HSE06 run on monoclinic MgPb2As2 [C2/m, no. 12] finished: volume = 26.9 Å³ per atom
r2SCAN run on HfRu2In [P4/mmm] finished: lattice constant a = 4.489 Å, lattice constant c = 3.270 Å, density = 12.49 g/cm³, mean distance to the nearest neighbour = 2.777 Å
LDA (VWN) run on orthorhombic TiRu5 [Cmmm, no. 65] finished: density of states within about 0.2 eV of the Fermi level = 1.068 states/eV per atom
MACE-MPA-0 (machine-learned potential) run on tetragonal Hf3Fe2Ni [P4/mmm, no. 123], +3% axial strain in the [100] direction finished: energy relative to the unstrained cell = 7.747 meV/atom, uniaxial stress, positive in tension = 5.278 GPa
r²SCAN+D3(BJ)-ATM+SOC run on orthorhombic La2ZrTaGe2 [Immm, no. 71] finished: theoretical band gap = 0.00 eV
LDA run on cubic LaAu4Pd [F-43m, no. 216] finished: volume = 18.8 Å³ per atom
HSE06 run on rhombohedral Ga7P6As [R3m, no. 160] finished: theoretical band gap = 2.01 eV
PBEsol run on tetragonal Zn5S3Te2 [I-4m2, no. 119] (remark: doubtful) finished: static dielectric constant = 10.6
r²SCAN+D3(BJ) run on monoclinic Ga2Te2Se [Cm, no. 8] (remark: doubtful: the cell and its end members may not have kept one structure) finished: energy of mixing from Ga2Se3 and Ga2Te3 in the C2/m structure = 23.60 meV/atom
r2SCAN run on tetragonal Ni2GaAl [P4/mmm, no. 123] finished: resistivity from phonons at 300 K (in the basal plane) = 7.162 μΩ cm, resistivity from phonons at 300 K (along c) = 8.431 μΩ cm, electron-phonon coupling constant λ = 0.352, electrons' mean free path at 300 K = 13.57 nm
r2SCAN run on trigonal Sn4SiGe3 [P3m1, no. 156] finished: volume = 28.3 Å³ per atom
PET-MAD-S 1.6 (machine-learned potential) run on monoclinic CaZrHf2O7 [C2, no. 5] finished: lowest optical phonon at the zone centre (negative if imaginary) = 33.96 cm⁻¹
rVV10 run on orthorhombic SnSSe [Pmn21, no. 31] (remark: without LO-TO splitting) finished: highest zone-center phonon = 291 cm⁻¹
HSE06+D3(BJ) run on triclinic MgBi2F12 [P-1, no. 2] finished: theoretical band gap = 4.92 eV
r2SCAN run on orthorhombic Mg2GeO4 [Imma, no. 74], at 8 GPa finished: theoretical band gap = 4.02 eV; vs experiment: Mg2GeO4 (spinel, Fd-3m): optical gap 5.1 eV (film, spectroscopic ellipsometry)
PBEsol run on hexagonal CrCo5 [P-62m, no. 189] (remark: doubtful) finished: elastic constant C13 = 126.2 GPa, elastic constant C33 = 511.9 GPa, elastic constant C44 = 128.3 GPa, largest spin moment on one atom = 1.178 μB, Poisson's ratio (Hill average) = 0.258, longitudinal speed of sound in a polycrystal = 6.798 km/s
DD-r²SCANH+SOC run on monoclinic KLaTi2O6 [C2/m, no. 12] finished: theoretical band gap = 6.53 eV
r2SCAN run on tetragonal Ta2NbRh [P4/mmm, no. 123] finished: density of states within about 0.2 eV of the Fermi level = 0.689 states/eV per atom, mean Fermi velocity = 4.206 10⁵ m/s
r²SCAN+SOC run on tetragonal BaAgGaGe2 [I-4m2, no. 119] finished: volume = 22.9 Å³ per atom
PET-OMAD-S (machine-learned potential) run on LaRuGa5 [P4/mmm] (remark: without LO-TO splitting) finished: highest zone-center phonon = 234 cm⁻¹
HSE06 run on orthorhombic SnSiO4 [Cmmm, no. 65] finished: theoretical band gap = 4.16 eV
r2SCAN run on monoclinic CoNi3F4Br4 [Cm, no. 8] (remark: not the ground state) finished: largest spin moment on one atom = 2.605 μB
LAK run on tetragonal CsAgHgSe2 [I-4m2, no. 119] finished: volume = 31.3 Å³ per atom
LDA run on cubic Nb3Co [Fm-3m, no. 225] finished: bulk modulus = 214 GPa
PBEsol run on Fe3Ga [Immm], +2% uniaxial strain along [010], other dimensions held finished: lowest optical phonon at the zone centre (negative if imaginary) = 130.8 cm⁻¹
PBEsol run on hexagonal MoN [P63/mmc, no. 194], (10-10) in-plane biaxial strain of -2.4% (remark: without LO-TO splitting) finished: highest zone-center phonon = 664 cm⁻¹
PBEsol+U run on AgZnAlTe3 [Cm] (remark: doubtful) finished: hole mass (harmonic mean over directions) = 0.605 m_e
rVV10 run on MgAsSe3 [R-3] (remark: doubtful) finished: hole mass (harmonic mean over directions) = 0.861 m_e
GW (G0W0 from r²SCAN) run on trigonal Zn8SeTe7 [P3m1, no. 156] finished: theoretical band gap = 1.86 eV
PBEsol run on TaNbC2 [R3m] finished: bulk modulus = 321 GPa
G0W0+BSE run on tetragonal SrCaMo2O8 [I-4, no. 82] finished: binding energy of the lowest direct exciton = 1.647 eV, energy of the lowest bright exciton = 4.539 eV, refractive index at 589 nm with excitons = 1.965
HSE06 run on hcp Zn, relaxed from Cmcm finished: theoretical band gap = 0.00 eV; vs experiment: band gap 0 eV (a metal, no gap)